DFT results

Calculations on AuTeBr8 [P-1] with HSE06 hybrid DFT yield a calculated minimum vertical gap between the valence and conduction bands of 1.92 eV. Calculations on Be5P4N10 [Cm] with DFT (PBE) yield a calculated minimum vertical gap between the valence and conduction bands of 4.61 eV. Calculations on CsCu3S2 [P-3m1] with HSEsol yield a calculated minimum vertical gap between the valence and conduction bands of 2.95 eV, a ρ_calc of 3.96 g/cm^3 and an energy relative to competing phases of -27 meV per atom. Calculations on SbB3S6 [Cc] with HSE06 hybrid DFT yield a calculated minimum vertical gap between the valence and conduction bands of 3.16 eV. With HSE06 hybrid DFT, we obtain for CuSbOS [Pmn21] a calculated minimum vertical gap between the valence and conduction bands of 1.90 eV, a ρ_calc of 6.12 g/cm^3 and an energy relative to competing phases of 95 meV per atom. Calculations on β-Mg2P2O7 [C2/m] with HSE06 hybrid DFT yield a calculated minimum vertical gap between the valence and conduction bands of 7.76 eV. With HSE06 hybrid DFT, we obtain for Ru2SbS3 [C2/m] a calculated minimum vertical gap between the valence and conduction bands of 1.06 eV. Calculations on Nowotny–Juza lithium zinc nitride with HSE06 hybrid DFT yield a calculated minimum vertical gap between the valence and conduction bands of 1.89 eV, a ρ_calc of 4.97 g/cm^3 and an energy relative to competing phases of -72 meV per atom. Experimentally, it has a band gap of 1.91 eV (at an unstated temperature) and a density of 4.61 g/cm³ (antifluorite type).